First-principles data

MACE-MPA-0 (machine-learned potential) predicts that monoclinic TiHfS₄ [P2₁/m] has a bulk modulus B0 of 74 GPa. GGA-PBE predicts that monoclinic Ni₂TiHfSi₄ [Pm] has an E_form of -0.42 eV/atom. LAK predicts that NaLaHfSnO6 [F-43m] (remark: doubtful) has a harmonic mean of the directional hole effective masses of 1.422 m_e. DFT-LDA gives trigonal MoReS₂Te₂ [P3m1] (+2% biaxial strain in the (0001) plane, other dimensions held) an electronic density of states near the Fermi level (within about 0.2 eV) of 0.478 states/eV per atom. PET-OMat-S (machine-learned potential) predicts that CoNi3 [P4/mmm] has a c11 of 155.5 GPa, a c12 of 250.0 GPa, a c13 of 159.8 GPa, a c33 of 299.4 GPa and a c44 of 132.6 GPa. GGA-PBE gives orthorhombic TiZrBa₂O₆ [Pmm2] (+1% biaxial strain in the (010) plane, other dimensions held) (remark: doubtful) a harmonic mean of the directional hole effective masses of 1.394 m_e. GGA-PBEsol predicts that orthorhombic nickel monosilicide [Pmmn] (at 4 GPa) has an electronic density of states near the Fermi level (within about 0.2 eV) of 0.268 states/eV per atom and a mean Fermi velocity ⟨vF⟩ of 5.955 10⁵ m/s. DFT-LDA predicts that TaVO5 [Pm] has a V/N of 11.9 Å3/atom. Experimentally, TaVO5 (Pnma) has a volume of 16.19 Å³/atom (diffraction). DFT-LDA gives rhombohedral Pt₃Fe₂ [R3̄m] (spins ferromagnetic) (remark: doubtful) a total magnetic moment per atom of 0.00 μB/atom. DFT-LDA predicts that monoclinic Sn₃Si₃N₈ [Pm] (+2.4% biaxial strain in the (010) plane, other dimensions held) has a calculated energy gap of 1.25 eV. PBE+U gives MnAs3O9 [P-1] a V/N of 16.7 Å3/atom. GGA-PBEsol gives orthorhombic CuAgO [Cmcm] (+1.5% biaxial strain in the (100) plane) an a-axis lattice constant of 4.569 Å, a b-axis lattice constant of 5.954 Å, a cell length c of 5.939 Å, a theoretical density of 7.704 g/cm^3, an average nearest-neighbour interatomic distance of 1.999 Å and a shortest O–neighbor distance in the first coordination shell of 1.826 Å. rev-vdW-DF2 predicts that hexagonal MoPI [P6̄m2] (at 2 GPa) has a volume strain εV of -3.293 %. WC gives chalcopyrite magnesium germanium arsenide a V/N of 25.3 Å3/atom. rev-vdW-DF2 gives tetragonal AlIn₂Sb₃ [I4̄m2] a V/N of 34.3 Å3/atom. r2SCAN meta-GGA predicts that trigonal Sn₇Si [P3m1] (-0.75% biaxial strain in the (10-10) plane) has a V/N of 32.9 Å3/atom. GGA-PBEsol predicts that tetragonal AlTiLa₂Se₆ [P4/mmm] has an electronic density of states at the Fermi level N(EF) of 0.506 states/eV per atom. Tersoff (force field) gives cubic Si₇Ge [P4̄3m] (+1.2% biaxial strain in the (001) plane) a V/N of 20.6 Å3/atom. PET-OMAD-S (machine-learned potential) gives cubic Pb₂MgTeO₆ (+1.5% biaxial strain in the (001) plane, other dimensions held) (remark: without LO-TO splitting) a maximum zone-center phonon frequency (no LO-TO splitting) of 722 cm-1. Experimentally, unstrained Pb2MgTeO6 (Fm-3m) has a highest zone-centre phonon of 761 cm⁻¹ (powder, Raman). MACE-MPA-0 (machine-learned potential) gives tetragonal ScYCaO₄ [I4mm] a lowest zone-center optical phonon frequency (negative if imaginary) of -145.5 cm-1. GGA-PBE predicts that trigonal Cr₂NaK₃O₈ (remark: without LO-TO splitting) has a maximum zone-center phonon frequency (no LO-TO splitting) of 959 cm-1. Experiment gives it a highest zone-centre phonon of 943.5 cm⁻¹ (powder, 297 K, infrared absorption). DFT-LDA gives a 2D form of tin monoxide a harmonic mean of the directional hole effective masses of 4.607 m_e. revPBE predicts that alpha-tantalum has a V/N of 18.5 Å3/atom. Measurements on Ta (Im-3m) find a volume of 18.01 Å³/atom (diffraction). SevenNet-0 (machine-learned potential) gives orthorhombic GeSiO₃ [Amm2] (remark: without LO-TO splitting) a maximum zone-center phonon frequency (no LO-TO splitting) of 906 cm-1.